Calculated properties

1. InCl [Cmcm], +1.5% biaxial strain in the (001) plane: DFT-LDA cell volume per atom 25.9 A^3/atom; vs measured: unstrained InCl (P213): volume 29.56 Å³/atom (diffraction)
2. Mg2SeI2 [P-3m1]: PET-OMAD-S+D3(BJ) (machine-learned potential) cell volume per atom 25.9 A^3/atom
3. AlInCuLiSe4 [I-4, #82]: HSE06 hybrid DFT cell volume per atom 23.9 A^3/atom
4. TiCu2Ir [Pmm2]: DFT (PBEsol) cell volume per atom 13.2 A^3/atom
5. AlSiTe3 [P-31m, #162]: DFT-LDA cell volume per atom 28.0 A^3/atom
6. V2MoRh [P4/mmm]: r2SCAN meta-GGA cell volume per atom 13.9 A^3/atom
7. AlGa2In2As5 [Imm2, #44]: r2SCAN meta-GGA cell volume per atom 24.9 A^3/atom
8. Sn2SbAs5 [Fmm2, #42]: HSE06 hybrid DFT cell volume per atom 24.0 A^3/atom
9. Sn2AgMgSr [I-4m2, #119], under uniaxial strain of +1.5% in the [001] direction: OFR2 cell volume per atom 25.9 A^3/atom
10. TiSi5Mo2Ru4 [I4/mmm]: r2SCAN meta-GGA cell volume per atom 13.1 A^3/atom
11. Zr4Sn3HfN2 [Fmmm, #69]: MACE-MPA-0 (machine-learned potential) cell volume per atom 20.0 A^3/atom
12. FeV2 [P-3m1, #164]: HSE06 hybrid DFT cell volume per atom 11.8 A^3/atom
13. orthorhombic tridymite (SiO2) [C2221, #20], biaxial ε∥ = -1%, (001) plane: DFT (PBEsol) cell volume per atom 15.0 A^3/atom; vs measured: unstrained SiO2 (C2221): volume 15.08 Å³/atom (diffraction)
14. Ni2B [I4/mcm], at 8 GPa: CHGNet 0.3.0 (machine-learned potential) cell volume per atom 8.5 A^3/atom; vs measured: Ni2B (I4/mcm) at ambient pressure: volume 8.82 Å³/atom (diffraction)
15. Cu2SiS3 [Cmc21, #36], biaxial ε∥ = -2%, (001) plane: HSE06 hybrid DFT cell volume per atom 17.4 A^3/atom
16. NbKO3 [P4mm, #99]: PET-OMat-S (machine-learned potential) cell volume per atom 13.7 A^3/atom; vs measured: volume 12.98 Å³/atom (diffraction)
17. Y6Sb3Te2Se [C2/m, #12]: TM cell volume per atom 27.9 A^3/atom
18. AuLiBa2As2 [P-6m2, #187]: SevenNet-0 (machine-learned potential) cell volume per atom 27.9 A^3/atom
19. PdTa [Pmma, #51]: r2SCAN meta-GGA cell volume per atom 16.1 A^3/atom
20. BaCaCu2P2 [P-3m1]: DFT (PBEsol) cell volume per atom 20.0 A^3/atom
21. ZnHf2N [P63/mmc, #194], under 1.5 GPa pressure: r²SCAN+SOC cell volume per atom 15.3 A^3/atom
22. Ti2La2O7 [C2/m, #12]: MACE-MPA-0+D3(BJ) (machine-learned potential) cell volume per atom 16.6 A^3/atom; vs measured: Ti2La2O7 (P21): volume 12.65 Å³/atom (diffraction)
23. Pt4In5Hf [C2/m, #12]: HSEsol cell volume per atom 19.6 A^3/atom
24. V2MgBr6 [C2/m, #12]: r²SCAN+D3(BJ) (remark: not the ground state) cell volume per atom 25.8 A^3/atom